Within PBE, SnC2O4 (No. 15) is found to have a formation energy of -1.19 eV per atom. Cs5KO2F2 (P1) was studied in r2SCAN, where its volume equals 30.1 Å³ per atom. Ta2Fe3Si (P63/mmc) was studied in r2SCAN, where its density equals 11.71 g/cm³, its energy above competing phases equals -62 meV/atom, its cohesive energy equals 6.14 eV/atom and its states at Fermi level equals 0.98 per eV per atom. Within evGW0 from r2SCAN, triclinic Mg2B2O5 is found to have a least direct gap by evGW0 of 9.29 eV. Within r2SCAN+U, LiNi2O4 (No. 166) is found to have a calculated least direct gap of 0.19 eV. Cu5Ni2O7 (No. 12) was studied in r2SCAN, where its largest atomic moment equals 1.58 μB, its magnetisation equals 0.00 T and its lead of parallel spins over the best other order equals -100 meV per magnetic atom. When MgSnN2 (alloy, Fm-3m) is measured, the band gap is 2.3 eV. β-NaFeO2-type MgSnN2 was studied in r2SCANh, where its calculated least direct gap equals 2.26 eV, its density equals 5.14 g/cm³ and its energy above competing phases equals -103 meV/atom. SrY2BeO5 (No. 46) was studied in r2SCAN, where its volume equals 13.0 Å³ per atom. Within PBE, FeGa2SiO6 (No. 2) is found to have a density of 4.92 g/cm³, an energy above competing phases of 110 meV/atom, a cohesive energy of 5.20 eV/atom and a states at Fermi level of 0.02 per eV per atom. Within r2SCAN+rVV10, ordered K0.4Na2.6Bi (No. 71) is found to have a shear modulus of 13 GPa and a Young's modulus of 32 GPa. Within r2SCAN, Pa4VS5 (No. 166) (remark: the magnetic order is undecided) is found to have a largest atomic moment of 2.17 μB, a magnetisation of 0.02 T and a size of the spin polarisation at Fermi level of 1 %. Li3Ni2GaGe2 (R3m) was studied in r2SCAN, where its density equals 5.94 g/cm³, its energy above competing phases equals 47 meV/atom, its cohesive energy equals 3.43 eV/atom and its states at Fermi level equals 0.28 per eV per atom. Within r2SCAN+rVV10, NaLi2Bi (No. 225) is found to have a calculated band gap of 0.86 eV. Within r2SCAN, Sc2RuAl3 (No. 194) is found to have a density of 4.39 g/cm³, an energy above competing phases of -57 meV/atom, a cohesive energy of 4.89 eV/atom and a states at Fermi level of 0.63 per eV per atom. BaGaSiH (No. 156) was studied in HSE06, where its calculated band gap equals 1.00 eV. Within r2SCAN, EuTiO3(OH) (No. 12) is found to have a volume of 12.1 Å³ per atom.